Calculated properties

Q: What does DFT (PBE) give for the (10-10) face of TiTaC2 (space group R-3m, rhombohedral) (3.6 Å film)?
A: The work function is 3.72 eV.

Q: What does DFT (PBE) give for a (101) slab of AgAu (about 10 Å thick ({111} on the underlying cubic axes), with Pt for the outermost Ag)?
A: The average DOS within approximately ±0.2 eV of the Fermi level is 0.464 states/eV per atom.

Task: estimate the PET-MAD-S 1.6 (machine-learned potential) result for InAl2PAs2 (space group I-4m2).
Answer: mean atomic volume 23.8 Å3/atom

Task: estimate the DFT (r2SCAN) result for neutral Vac_Ni in NiCu2 (space group Immm, orthorhombic) (27-atom cell).
Answer: avg. 1NN radial relaxation around the defect (+ outward, − inward) -0.014 Å and largest displacement magnitude among host-lattice atoms 0.024 Å

Q: What does PBE+D3(BJ) give for a nanosheet of Pt2S2SeTe (space group P3m1, trigonal) (1 layer)?
A: The energy of cleavage is 0.77 J m⁻².

Task: estimate the HSEsol result for a nanosheet of BiVP2Br2 (space group Pm, monoclinic) (1 layer).
Answer: largest atomic spin magnetic moment 1.178 Bohr magnetons

Q: What does vdW-DF-C09 give for the (010) face of TaTiO4 (space group Cmmm, orthorhombic) (13.6 Å film)?
A: The work function is 4.42 eV.

Q: What does DFT (PBEsol) give for a sheet of α-GeSe (space group Pnma) (2 layers)?
A: The ionization potential (IP) is 4.59 eV.
Experimentally, GeSe (orthorhombic layered, Pnma) has an ionisation energy of 5.48 eV (XPS).